## half-Heusler TiRhSb [F-43m]
DFT-r2SCAN results
volume: 19.0 Å³/atom

## Ag15CuGa8B8O32 [C2]
r2SCANh results
volume: 11.1 Å³/atom

## Cd2Al2S5 [P-3m1]
DFT-r2SCAN results
volume: 21.6 Å³/atom

## Cs2InGaTeS3 [Cm]
r2SCAN+rVV10 results
volume: 34.3 Å³/atom

## Mg8MoCd7Sn16As32 [P-4]
r2SCAN+rVV10 results
volume: 27.6 Å³/atom

## Zr6TaIn3C6Bi2 [P3m1]
r2SCAN+rVV10 results
volume: 17.5 Å³/atom

## behierite (TaBO4)
DFT-HSE06 results
volume: 8.8 Å³/atom
experiment: volume 8.82 Å³/atom (diffraction)

## Ba3InAs3 [Pnma]
DFT-r2SCAN results
volume: 34.0 Å³/atom
experiment: volume 32.86 Å³/atom (diffraction)

## Ti5Au4 [C2/m]
DFT-r2SCAN results
volume: 17.0 Å³/atom

## GeSi2N4 [Pm]
DFT-r2SCAN results
volume: 11.0 Å³/atom

## YNi4Sn [Cmmm]
DFT-r2SCAN results
volume: 15.0 Å³/atom

## Na2ThMoO6 [Cmc21]
DFT-r2SCAN results
volume: 15.0 Å³/atom

## MnNi2Pd3 [P-3m1]
DFT-r2SCAN results
volume: 13.6 Å³/atom

## Bi2TeS2 [Pnma]
r2SCAN+D4 results
volume: 28.5 Å³/atom

## LiSc2Ti2N5 [P41]
DFT-r2SCAN results
volume: 10.3 Å³/atom

## KSc2O2N [P-3m1]
r2SCAN+rVV10 results
volume: 12.8 Å³/atom